Calculated properties

1. Sc2YAlO6 (P-6m2): r2SCAN meta-GGA density 4.082 g/cm^3, mean nearest-neighbor separation 2.017 Å, cell length a 3.467 Å, c-axis lattice parameter 11.79 Å, ⟨d⟩ from the Y site to its 5 NNs 2.113 Å
2. ZrTaC2 (Pmm2): DFT (PBE) density 9.776 g/cm^3, mean nearest-neighbor separation 2.281 Å, cell length a 2.895 Å, cell length b 3.150 Å, c-axis lattice parameter 5.517 Å, ⟨d⟩ from the C site to its 12 NNs 2.670 Å
3. SnCdO2 (I4mm): DFT (PBE) density 5.794 g/cm^3, mean nearest-neighbor separation 2.197 Å
4. YAlS3 (R32): DFT (PBEsol) density 3.384 g/cm^3, mean nearest-neighbor separation 2.489 Å, cell length a 6.464 Å, c-axis lattice parameter 17.25 Å, mean first-shell distance at the S site 2.513 Å
5. BiNbTe4 (Pmn21): PBE+D3(BJ) density 7.484 g/cm^3, mean nearest-neighbor separation 2.821 Å, cell length a 3.784 Å, cell length b 7.521 Å, c-axis lattice parameter 12.66 Å, ⟨d⟩ from the Nb site to its 6 NNs 2.803 Å
6. Hf3RuN4 (R-3m): DFT (PBE) density 12.86 g/cm^3, mean nearest-neighbor separation 2.223 Å, cell length a 3.259 Å, c-axis lattice parameter 29.18 Å, ⟨d⟩ from the Ru site to its 6 NNs 2.157 Å
7. MgCdZn2S4 (P3m1), P3m1 chemical order, 10% hetero-pairs: r2SCAN meta-GGA density 3.779 g/cm^3, mean nearest-neighbor separation 2.389 Å, cell length a 3.934 Å, c-axis lattice parameter 25.95 Å
8. Li6NiCl8 (Fm-3m): DFT-LDA density 2.644 g/cm^3, mean nearest-neighbor separation 2.415 Å, cell length a 9.880 Å, ⟨d⟩ from the Ni site to its 6 NNs 2.352 Å [experiment: a = 10.235 Å (powder, X-ray diffraction)]
9. BaBiO2Cl (Cmcm): DFT-LDA density 6.728 g/cm^3, mean nearest-neighbor separation 2.470 Å, cell length a 5.782 Å, cell length b 12.55 Å, c-axis lattice parameter 5.628 Å, ⟨d⟩ from the Ba site to its 4 NNs 2.590 Å [experiment: a = 5.88, b = 12.945, c = 5.677 Å (single crystal, single-crystal X-ray diffraction, on the paper's own axes)]
10. MgSnGe2As4 (Cm): r2SCAN meta-GGA density 4.845 g/cm^3, mean nearest-neighbor separation 2.504 Å, cell length a 11.69 Å, cell length b 6.088 Å, c-axis lattice parameter 6.569 Å, lattice parameter β (conventional cell) 120.4 degrees
11. Ba2ZrSnO6 (Fm-3m): DFT (PBE) density 6.466 g/cm^3, mean nearest-neighbor separation 2.277 Å, cell length a 8.417 Å, ⟨d⟩ from the Sn site to its 6 NNs 2.101 Å
12. CrTaO4 (Pmn21): DFT (PBEsol) density 6.977 g/cm^3, mean nearest-neighbor separation 1.908 Å, cell length a 3.031 Å, cell length b 9.915 Å, c-axis lattice parameter 4.703 Å, ⟨d⟩ from the Ta site to its 6 NNs 1.999 Å
13. HfMoS4 (P-4m2): DFT (PBEsol) density 6.117 g/cm^3, mean nearest-neighbor separation 2.512 Å, cell length a 4.243 Å, c-axis lattice parameter 6.071 Å, ⟨d⟩ from the Mo site to its 4 NNs 2.478 Å
14. cubic perovskite YAlO3 (Pm-3m), at 2 GPa: DFT (PBEsol) density 5.526 g/cm^3, mean nearest-neighbor separation 1.985 Å, shortest interatomic distance involving Al 1.833 Å [experiment: YAlO3 (perovskite, Pnma) at ambient pressure: density = 5.37 g/cm³ (single crystal)]
15. PtAl4 (Ccce): DFT-LDA density 5.898 g/cm^3, mean nearest-neighbor separation 2.511 Å, cell length a 5.520 Å, cell length b 11.43 Å, c-axis lattice parameter 5.409 Å, ⟨d⟩ from the Al site to its 2 NNs 2.531 Å
16. V2TaCrC4 (C2/m): DFT (PBEsol) density 8.537 g/cm^3, mean nearest-neighbor separation 2.039 Å, cell length a 9.811 Å, cell length b 2.990 Å, c-axis lattice parameter 5.152 Å, lattice parameter β (conventional cell) 99.78 degrees
17. PbVO3 (P4mm), spins alternating (110) planes: DFT (PBEsol) density 7.658 g/cm^3, mean nearest-neighbor separation 1.928 Å
18. SnO2 (P3121): DFT-LDA density 5.688 g/cm^3, cell length a 5.013 Å, c-axis lattice parameter 6.065 Å [experiment: SnO2 (cassiterite, P42/mnm): density = 7 g/cm³ (synthetic)]
19. beta′-AgZn (Pm-3m): DFT (PBE) density 8.897 g/cm^3, mean nearest-neighbor separation 2.759 Å, cell length a 3.186 Å, ⟨d⟩ from the Ag site to its 8 NNs 2.759 Å [experiment: a = 3.156 Å (CsCl type)]
20. Cu2Au2TeSe (Amm2): DFT (PBE) density 8.890 g/cm^3, mean nearest-neighbor separation 2.473 Å, cell length b 4.522 Å, ⟨d⟩ from the Cu site to its 2 NNs 2.405 Å
21. VAlO3 (Pnma): DFT (PBEsol) density 4.744 g/cm^3, mean nearest-neighbor separation 1.902 Å, cell length a 5.154 Å, cell length b 6.900 Å, c-axis lattice parameter 4.957 Å, shortest interatomic distance involving V 1.957 Å
22. GeSb2Te4 (R3m): rVV10 density 5.986 g/cm^3, mean nearest-neighbor separation 3.028 Å, cell length a 4.353 Å, c-axis lattice parameter 41.92 Å, mean first-shell distance at the Te site 3.093 Å [experiment: GeSb2Te4 (stable, layered, R-3m): density = 6.467 g/cm³ (calculated from lattice parameters)]
23. NbWCo4 (F-43m), -2.25% strain applied along the [110] axis: DFT (PBEsol) density 12.03 g/cm^3, mean nearest-neighbor separation 2.426 Å, shortest bond length from Co to its first coordination sphere 2.268 Å, longest Co bond length in the first coordination shell 2.344 Å, average lateral strain 0.694 %
24. In3Ga3AlP7 (R3m): DFT (PBE) density 4.078 g/cm^3, mean nearest-neighbor separation 2.421 Å, cell length a 4.029 Å, c-axis lattice parameter 69.30 Å, ⟨d⟩ from the P site to its 4 NNs 2.471 Å
25. Li2FeCoO4 (I-4m2): DFT (PBEsol) density 5.002 g/cm^3, mean nearest-neighbor separation 1.913 Å, cell length a 3.951 Å, c-axis lattice parameter 8.193 Å, shortest interatomic distance involving Co 1.907 Å
26. wurtzite AlAs: DFT (PBE) density 3.601 g/cm^3, mean nearest-neighbor separation 2.478 Å, cell length a 4.042 Å, c-axis lattice parameter 6.643 Å, ⟨d⟩ from the As site to its 4 NNs 2.480 Å [experiment: AlAs (zincblende, F-43m): density = 3.76 g/cm³]
27. TaVS5 (I4mm): DFT (PBE) density 2.917 g/cm^3, mean nearest-neighbor separation 2.236 Å, cell length a 6.318 Å, c-axis lattice parameter 11.19 Å, ⟨d⟩ from the S site to its 2 NNs 2.290 Å
28. Ni3Sn-type Ti3In: r2SCAN meta-GGA density 5.957 g/cm^3, mean nearest-neighbor separation 2.929 Å, cell length a 5.904 Å, c-axis lattice parameter 4.773 Å, ⟨d⟩ from the In site to its 12 NNs 2.946 Å [experiment: a = 5.89 Å (D0_19 (Ni3Sn type), 298 K, X-ray diffraction)]
29. B20 NiSi (P213), +1% strain applied along the [001] axis: DFT (PBEsol) density 6.448 g/cm^3, mean nearest-neighbor separation 2.343 Å, shortest bond length from Si to its first coordination sphere 2.343 Å, longest Si bond length in the first coordination shell 2.433 Å, average lateral strain -0.411 % [experiment: unstrained NiSi (orthorhombic, Pnma): density = 5.92 g/cm³ (theoretical density)]
30. NiFe (Pm-3m): DFT (PBEsol) (remark: doubtful) density 8.516 g/cm^3 [experiment: NiFe (tetrataenite, P4/mmm): density = 8.275 g/cm³ (calculated from cell)]
31. CdCo6Ge6 (P6/mmm): DFT (PBE) density 8.569 g/cm^3, mean nearest-neighbor separation 2.455 Å, cell length a 5.102 Å, c-axis lattice parameter 7.753 Å, ⟨d⟩ from the Cd site to its 20 NNs 3.073 Å
32. LaLuAl2O6 (I-42m): DFT (PBEsol) density 7.453 g/cm^3, mean nearest-neighbor separation 1.987 Å, cell length a 5.243 Å, c-axis lattice parameter 7.519 Å, ⟨d⟩ from the Lu site to its 4 NNs 2.283 Å